Calculated properties

## LiRhBi (space group F-43m)
r²SCAN+rVV10 results
total magnetic moment per atom: 0.0 μB/atom

## GaAs: GaAs with 3 As removed, in charge state −1, structure 9ea976
PBEsol results
E − E_start: -0.80 eV

## vacancy (CN = 4 site) neighboring Sc (HfO2 host, Δμ(O) = −1 eV)
r²SCAN (Freysoldt) results
remark: Fermi level 2 eV below the conduction edge
formation energy: 3.95 eV

## Cs2AgBiBr6 (space group Fm-3m)
r²SCAN+rVV10 results
volume per atom: 35 Å^3/atom

## BaCuC (space group C2/m), (11-2) surface
r²SCAN results
surface energy per unit area: 0.4 J/m2

## Rh(111) with a lattice strain of −2% (230 °C, 10000 Pa)
RPBE results
remark: counted from water less hydrogen
ΔE_O: 0.71 eV

## Sr2TeF2 (space group I4/mmm), start: r²SCAN
GW (G0W0@r²SCAN) results
computed bandgap: 4.2 eV

## BaAcTl2 (110) (space group Fm-3m)
r²SCAN+rVV10 results
electron work function: 3.0 eV

## YBiO4 (space group C2/c)
r²SCAN+rVV10 results
density ρ: 7.67 g/cm3
cohesion energy: 5.32 eV/atom

## Ni5Ga3Al2 (space group R-3m)
r²SCAN results
volume per atom: 12 Å^3/atom

## LaYSiI (space group P3m1)
r²SCAN results
computed bandgap: 0.0 eV

## CaIr2B2 (111) (space group Fddd)
PET-MAD results
adsorption energy of intact N2 from a machine-learned potential, with geometries optimized by the same potential: -0.55 eV

## CsLaBe4N4 (space group P4/nbm)
r²SCAN+rVV10 results
total magnetic moment per atom: 0.0 μB/atom

## Rb3Sc2V3O12 (space group Ia-3d)
a learned potential, on a structure that the potential relaxed and DFT didn't results
volume after relaxation with a machine-learning interatomic potential instead of DFT: 14.39 Å^3/atom
energy of formation ΔEf from a machine-learned interatomic potential at the geometry optimized with that potential rather than DFT: -2.780 eV/atom
MLIP energy above competing phases (MLIP-relaxed structure, no DFT relaxation): 52 meV per atom

## KCoO2 (space group I-42d)
r²SCAN+U results
largest local moment: 2.74 Bohr magnetons
spontaneous magnetization: 0.00 T
FM stabilisation energy against the most favourable competing order: -305 meV per magnetic atom

## ThInPo (space group I4/mmm)
GGA-PBEsol results
formation enthalpy: -0.6 eV/atom

## Mn4Ni5Sb4 (space group P-4m2)
r²SCAN results
volume per atom: 16 Å^3/atom

## RhCu2Be2 (001) (space group P2/m)
PET-MAD (on structures that it relaxed, not DFT) results
dissociative adsorption barrier of gas-phase N2 (MLIP, on MLIP-relaxed structures): 1.13 eV
MLIP activation barrier Ea for dissociation of adsorbed N2 at MLIP-optimized geometries: 1.39 eV

## CuBeBr3 (space group C222), Se on Br's site
r²SCAN+rVV10, against HSE06's band edges results
acceptor transition level relative to the valence band maximum: 1.64 eV
trap depth of the deepest defect level, relative to the nearest band edge: 1.64 eV

## Y3Ni2PdTl3 (space group P-62m)
r²SCAN results
total magnetic moment per atom: 0.0 μB/atom

## YTeBr (001) (space group Pmmn)
r²SCAN+D4 results
VBM depth below vacuum: 5.8 eV

## CdGeI3 (space group P-31m)
r²SCAN+D4 results
formation enthalpy: -0.3 eV/atom

## NaVTeO5 (space group P2_1/c)
r²SCAN results
density ρ: 3.72 g/cm3
formation energy ΔEcp relative to the most competing phases: -7 meV per atom
cohesion energy: 4.74 eV/atom

## Ba3Cu6Sn2Sb4 (space group I4/mmm)
r²SCAN results
volume per atom: 24 Å^3/atom

## Si:B ([B] = 10^18.6 cm⁻³) grown at 1150 °C
r²SCAN results
log₁₀ of the valence-band hole concentration in cm⁻³: 18.60
log₁₀ solid solubility (cm⁻³): 20.08
chemical-potential supersaturation: -0.508 eV

## CsPtPb4 (001) (space group P4/nbm), same orientation, cut at a different position
GGA-PBE results
surface energy per unit area: 0.2 J/m2

## Au2Bi (space group Fd-3m)
GGA-PBE results
volume per atom: 22 Å^3/atom
experiment: volume 20.87 Å³/atom (diffraction)

## CaZn2N2 (space group P-3m1)
r²SCAN results
volume per atom: 12 Å^3/atom

## BiCl3 (space group Cmcm)
HSE06+D3 results
volume per atom: 24 Å^3/atom
experiment: BiCl3 (Pna21): volume 27.58 Å³/atom (diffraction)

## KBePS4 (space group I-4), (100) surface
r²SCAN+rVV10 results
surface energy per unit area: 0.2 J/m2

## Ra3ScPo2S3 (space group P6_3/mcm)
r²SCAN+rVV10 results
formation enthalpy: -2.0 eV/atom

## Li5Cr3O7 (space group P21/m)
r²SCAN results
largest local moment: 2.39 Bohr magnetons
spontaneous magnetization: 0.00 T
FM stabilisation energy against the most favourable competing order: -49 meV per magnetic atom